Crystal & Space group & Functional & Volume [A^3/atom] & measured \\
\hline
intermetallic Sc3Pt5 & P4/mmm, #123 & PBE & 16.9 & - \\
rhombohedral aluminium carbide & - & r2SCAN+rVV10 & 11.4 & volume = 11.42 Å³/atom (diffraction) \\
TiMn2N (titanium manganese nitride) & P4/mmm, #123 & r2SCAN+rVV10 & 11.4 & - \\
CoAsO4 & Imma, #74 & r2SCAN+U & 10.7 & - \\